First-principles data

## CdI2-type germanium disulfide
HSE06+D3 results
volume per atom: 18.7 Å³ per atom
experiment: GeS2 (I-42d): volume 22.88 Å³/atom (diffraction)

## Ti2B2C in P63/mmc
r2SCAN meta-GGA results
volume per atom: 9.2 Å³ per atom

## Zn3InGe4O12 in R3
r2SCAN meta-GGA results
volume per atom: 10.6 Å³ per atom

## Bi2Sn2S5 in P-3m1
r2SCAN+rVV10 results
volume per atom: 25.3 Å³ per atom

## Lu4Ti3O12 in P-1
r2SCAN meta-GGA results
volume per atom: 11.7 Å³ per atom

## bismuth pyrotitanate (Bi2Ti2O7) in P41212
r2SCAN+U results
volume per atom: 12.9 Å³ per atom

## LiMgTiF6 in P312
r2SCAN meta-GGA results
volume per atom: 10.6 Å³ per atom

## Chevrel-phase ThMo6S8
r2SCAN meta-GGA results
volume per atom: 18.4 Å³ per atom

## AgZn2GaTe4 in I-42m
r2SCAN meta-GGA results
volume per atom: 29.6 Å³ per atom

## Na2InIrS4 in P4122
r2SCAN meta-GGA results
volume per atom: 19.1 Å³ per atom

## α-cesium molybdate
r2SCAN+U results
volume per atom: 23.2 Å³ per atom
experiment: volume 23.15 Å³/atom (diffraction)

## Ca2NiCoN2 in P42/mnm
r2SCAN meta-GGA results
volume per atom: 14.7 Å³ per atom

## HgSn2As2 in R-3m
r2SCAN+rVV10 results
volume per atom: 25.4 Å³ per atom

## TiMoN2 in Pmmn
DFT (PBEsol) results
volume per atom: 9.5 Å³ per atom

## Si3F10 in P1
HSE06 hybrid DFT results
volume per atom: 19.6 Å³ per atom

## Cd2SeS in P-4m2
r2SCAN meta-GGA results
volume per atom: 27.1 Å³ per atom

## Ta5CN4 in P-6m2
r2SCAN meta-GGA results
volume per atom: 10.9 Å³ per atom

## K6MgBr2Cl6 in Fm-3m
r2SCAN meta-GGA results
volume per atom: 33.3 Å³ per atom

## Al9Sb5Te6 in Pmm2
r2SCAN+rVV10 results
volume per atom: 32.9 Å³ per atom

## PbVO3 in P21/m
r2SCAN+U results
volume per atom: 14.9 Å³ per atom
experiment: PbVO3 (P4mm): volume 13.53 Å³/atom (300 K, diffraction)

## Ta3C2P in R3m
r2SCAN meta-GGA results
volume per atom: 12.6 Å³ per atom

## SrCrO2 in P4/mmm
r2SCAN+U results
volume per atom: 13.6 Å³ per atom

## Sc3BN in R-3m
DFT (PBEsol) results
volume per atom: 14.7 Å³ per atom

## Pb4Bi3 in P63/m
r2SCAN+rVV10 results
volume per atom: 30.7 Å³ per atom

## In3GeO6 in Ia-3
r2SCAN+rVV10 results
volume per atom: 12.4 Å³ per atom

## AcScO3 in R-3c
r2SCANh results
volume per atom: 13.8 Å³ per atom

## CdMnVO5 in Pbam
r2SCAN meta-GGA results
volume per atom: 11.3 Å³ per atom

## CuCrS2 in R-3m
r2SCAN+rVV10 results
volume per atom: 18.2 Å³ per atom
experiment: CuCrS2 (R3m): volume 16.35 Å³/atom (300 K, diffraction)

## MgHgO2 in R-3m
r2SCAN+rVV10 results
volume per atom: 13.1 Å³ per atom

## rock-salt GaTe in Fm-3m
r2SCAN+rVV10 results
volume per atom: 24.7 Å³ per atom
experiment: GaTe (C2/m): volume 29.94 Å³/atom (diffraction)

## Pb4Cu2Se3S2 in C2/m, NM calculation
r2SCAN meta-GGA results
volume per atom: 25.4 Å³ per atom

## Li4B3C5 in Pmm2
r2SCAN meta-GGA results
volume per atom: 7.3 Å³ per atom